Simulation summary

Crystal	Symmetry	System	Theory	Remark	Result	observed
IrPTe	P213	-	PBEsol	-	directionally averaged long-wavelength refractive index 4.257; signed birefringence (n_ε − n_ω) 0.000	-
half-Heusler TiCoAs	F-43m	at 4 GPa	r²SCAN	-	volume per atom 14.1 Å³/atom	-
Ge7Si3	R3m	-	optB86b-vdW	-	harmonic mean of the directional hole effective masses 0.093 m₀	-
AlCa	Cmcm	-	PBEsol	-	DOS within ~0.2 eV of E_F 0.543 states/eV per atom; mean Fermi velocity ⟨v_F⟩ 5.550 10⁵ m/s; Hill-averaged shear modulus G_H 26.10 GPa; Hill-averaged Young's modulus 63.51 GPa; Poisson's ratio from the Hill-averaged bulk and shear moduli 0.217; longitudinal wave speed c_L in a polycrystal 5.812 km s⁻¹	-
PtRuAl2	Fm-3m	-	r²SCAN	-	volume per atom 13.6 Å³/atom	-
W2IrRh	P4/mmm	-	HSEsol	-	volume per atom 14.3 Å³/atom	-
Ni3CoF4Br4	Cm	-	rVV10	not the ground state	total magnetic moment per atom 0.75 μ_B/atom	-
SnTlMn	I4mm	-	LDA	-	volume per atom 21.1 Å³/atom	-
InYAgNaI6	R3	+2% biaxial strain parallel to (0001), zero out-of-plane strain	PBEsol	-	E_strain 3.546 meV atom⁻¹; avg. in-plane stress (+ = tension) 0.723 GPa	-
rhombohedral As2Te3	-	ε_biax = +0.8% in the (0001) plane	r2SCAN+rVV10	-	E_strain 0.988 meV atom⁻¹; avg. in-plane stress (+ = tension) 0.715 GPa	-
NbNa7O6	R3	-	TASK	-	theoretical lowest direct band-gap energy E_dir 4.693 eV	-
GaHgCl4	P-1	-	r2SCAN+D3(BJ)+SOC	-	formation enthalpy -1.19 eV atom⁻¹	-
ZnAg2SiS2Te2	C2	-	PBEsol	-	formation enthalpy -0.28 eV atom⁻¹	-
Sn2BeMgP2As2	P1	-	r²SCAN	-	theoretical energy gap 1.14 eV	-
Cu2GaBTe4	I-4	+0.5% uniaxial strain along [100]	SevenNet-l3i5+D3(BJ) (machine-learned potential)	-	volume per atom 24.1 Å³/atom	-
PtTiSr	P4/nmm	-	MS0	-	DOS within ~0.2 eV of E_F 0.964 states/eV per atom	-
Y2PdAg	P4/mmm	-2% biaxial strain in the (110) plane	optPBE-vdW	-	lowest q = 0 optical phonon frequency ν_opt (minus sign if imaginary) 74.94 cm⁻¹	-
TiYB4	P6/mmm	constrained to the YZrB4 lattice	PBEsol+DMFT	-	theoretical energy gap 0.00 eV	-
Rh2In3	P-3m1	-	HISS	-	B_0 137 GPa	-
YB2C2	I4/mcm	-	r²SCAN	-	DOS within ~0.2 eV of E_F 0.159 states/eV per atom; Hill-averaged shear modulus G_H 121.7 GPa; Hill-averaged Young's modulus 299.0 GPa; elastic modulus C11 513.9 GPa; elastic modulus C12 226.7 GPa; elastic modulus C13 33.38 GPa	YB2C2 (P4/mbm): shear modulus = 87 GPa (polycrystal), Young's modulus = 207 GPa (polycrystal)
CoAgS2	R-3m	-	LDA+U	-	theoretical energy gap 0.25 eV	-
Nb2Ta3TiN6	R32	-	r²SCAN	-	formation enthalpy -1.38 eV atom⁻¹	-
CrWV2Ta2	P4mm	-	r²SCAN	without LO-TO splitting	highest optical phonon frequency at Γ 300 cm⁻¹	-
Li4K4Te3Se	Pm	-	CAM-B3LYP	doubtful: it includes the strain energy of another functional's geometry	mixing energy relative to KLiTe and KLiSe in the Pnma structure 10.05 meV atom⁻¹	-
Al2AuAgO4	P-6m2	at 2.5 GPa	PBEsol	-	theoretical energy gap 0.56 eV	-
K5H4Cl	Immm	-	r²SCAN	-	volume per atom 25.0 Å³/atom	-
Hf4CN3	Amm2	-	PBEsol	-	Debye characteristic temperature from elastic data 433.5 K	-
Al3Ga3N5As	P3m1	-	rSCAN	doubtful: it includes the strain energy of another functional's geometry	formation enthalpy -0.82 eV atom⁻¹	-
AuZr2Hf	P4/mmm	-	HISS	-	lowest q = 0 optical phonon frequency ν_opt (minus sign if imaginary) 76.29 cm⁻¹	-
W2Ca3O9	R-3m	-	PET-MAD-S 1.6+D3(BJ) (machine-learned potential)	-	B_0 136 GPa	-
ZnBa4	I4/mmm	-	PBEsol	-	elastic modulus C33 17.68 GPa; elastic modulus C44 8.46 GPa; Poisson's ratio from the Hill-averaged bulk and shear moduli 0.237; longitudinal wave speed c_L in a polycrystal 2.230 km s⁻¹; v_t (polycrystal) 1.309 km s⁻¹; Debye characteristic temperature from elastic data 119.6 K	-
CuIr	P4mm	-	PBEsol	without LO-TO splitting	highest optical phonon frequency at Γ 250 cm⁻¹	-